Computed values

orthorhombic nickel germanide Ni2Ge(010) slab (Pnma), film 3.8 angstroms in thickness by PBEsol -> density of states within about 0.2 eV of the Fermi energy 1.120 states/eV per atom
alpha-Si3N4, neutral V_N center (site 4 of 4), 28-atom simulation cell by HSE06 -> calculated largest energy gap near the Fermi level 3.460 eV, calculated gap between the highest occupied and lowest unoccupied levels 0.000 eV, net magnetic moment of the simulation cell (spin only) 1 μB, maximum site-projected spin moment 0.116 μB; vs observed: undoped Si3N4 (P31c): optical gap 5.6 eV (powder, diffuse reflectance edge)
TaAsBr, neutral V_Br center in a sheet, vs. pure elements, 36 atoms/cell by PET-OMat-S (machine-learned potential) -> ΔE_f 2.02 eV
trigonal PdTeSe (P3m1), P_Se center, dopant: P, 16.7% by LDA -> density of states within about 0.4 eV of the Fermi energy 0.432 states/eV per atom
monoclinic Fe-Co-Ni compound Fe5CoNi4(110) slab (P2/m), film 4.3 angstroms in thickness by PBEsol -> E_vac − E_F 4.62 eV
rhombohedral Zr2CSe (R-3m), Hf_Zr center, on 1 of 14 sublattice sites by PET-OMAD-S (machine-learned potential) -> ΔE_sub 0.16 eV
monoclinic ordered InAl0.5Ga0.5O3 (Cm) by PBEsol -> calculated electronic band gap 1.44 eV
trigonal Pb3Ge2Si(11-20) slab (P3m1), film 4.5 angstroms in thickness by PW91 -> VBM depth below vacuum 4.33 eV
LaNbO4 (I41/a), (001) surface, 8.6 Å film by PBE -> electron affinity χ 2.90 eV
AgI-IV, atomically thin sheet, number of layers: 1 by LDA -> calculated electronic band gap 1.87 eV; vs observed: bulk AgI (wurtzite, P63mc): band gap 2.8 eV (300 K)
orthorhombic manganese cobalt boride MnCoB4(110) slab (Pmm2), film 9.4 angstroms in thickness by PBEsol (remark: doubtful) -> E_vac − E_F 5.27 eV
monoclinic ordered Mg0.5Cd0.25Zn0.25O (C2/m) by HSEsol -> calculated largest energy gap near the Fermi level 3.428 eV, calculated gap between the highest occupied and lowest unoccupied levels 3.428 eV